| Compound | Space group | Case | Theory | Remark | Result | measured |
|---|---|---|---|---|---|---|
| AgHf₁₂Sn₃O₃₂ | P1 | - | DFT-r2SCAN | - | average volume per atom 12.2 Å³ per atom | - |
| SrSeO₃ | Pnma | - | DFT-r2SCAN | - | calculated band gap Eg 4.40 eV | - |
| Mg₂Cd₂TeSe₃ | C2 | silver-on-cadmium substitution | the study of a defect (r²SCAN+rVV10, against HSE06's band edges, with one trapped carrier's self-interaction removed) | - | formation energy of the defect with the Fermi level at mid-gap, under growth conditions that favour it 0.75 eV; E_form (lowest-energy defect site, midgap EF, growth conditions favouring the defect) 0.75 eV | - |
| Na₂Cu₄In₃ | C2/m | (112) face | DFT-r2SCAN | perhaps lowered by a distortion | surface energy γ 0.39 J/m^2 | - |
| Mg₄Nb₂O₉ | P3̄c1 | - | NEVPT2 | - | Ni²⁺ ³T_2 absorption band energy 0.961 eV; Ni²⁺ ³T_1(F) absorption band energy 1.63 eV; energy of the ³T_1(³P) absorption band of Ni²⁺ 3.25 eV | - |
| LiZr₂N₃ | Cmcm | - | DFT-HSE06 | - | calculated band gap Eg 1.36 eV | - |
| CuHg₂AlTe₄ | Pmn2₁ | - | r²SCAN+rVV10 | - | bulk modulus B 49 GPa | - |
| Li₅AlSi₂O₈ | Pc | - | r²SCAN+rVV10 | - | G 52 GPa; Young's modulus (Y) 131 GPa | - |
| Zn₄SeS₃ | R3m | - | G0W0 with spin-orbit coupling | - | calculated band gap Eg 2.99 eV | - |
| LaAg2Al2 | P4/nmm | (112) surface | RPBE | - | DFT-RPBE adsorption energy E_ads of O -1.958 eV | - |
| MgPbP₂ | I4̄2d | - | DFT-r2SCAN | - | ε∞ (r2SCAN) 10.97 | - |
| Y2O2(O2) | C2/m | - | r²SCAN+U ΔSCF, scaled to measurement | - | estimated position of the lowest-energy 4f–5d absorption of trivalent cerium 2.93 eV | - |
| pseudobrookite Fe₂TiO₅ | - | - | DFT-HSE06 | - | calculated Eg^dir 3.56 eV; D_calc 4.39 g cm⁻³; energy above the convex hull of competing phases 16 meV per atom | density 4.36 g/cm³ (pseudobrookite, from X-ray cell); Fe2TiO5 (alloy, Cmcm): smallest direct gap 2.16 eV (diffuse reflectance) |
| GeSiS₃ | P2₁/c | - | DD-RSH-CAM with spin-orbit coupling | - | calculated band gap Eg 3.27 eV | - |
| La(CN₂)F | Cmcm | - | r²SCAN, of the electrons alone, at long wavelengths | - | optical refractive index 2.009; birefringence 0.361 | - |
| B-Ta2O5 | C2/c | - | G0W0 with spin-orbit coupling | - | calculated band gap Eg 4.97 eV | Ta2O5 (phase not stated): band gap 4.2 eV (300 K) |